Calculated properties

At the DFT-LDA level, In2CdGeO6 (space group P-6m2) shows a density of states within about 0.2 eV of the Fermi level of 0.084 states/eV per atom.

At the PW91 level, HgMgH3F (space group Amm2) (at 2 GPa) shows a volume of 11.7 Å³/atom.

At the BLYP+U level, GaIn3Cu4O8 (space group P-3m1) shows a calculated smallest direct gap of 1.463 eV.

In the lab, unstrained GaCuSe2 (I-42d) shows a volume of 21.76 Å³/atom (293 K, diffraction). At the PET-OMAD-S+D3(BJ) (machine-learned potential) level, chalcopyrite GaCuSe2 (+1.5% biaxial strain in the (001) plane) shows a volume of 21.0 Å³/atom.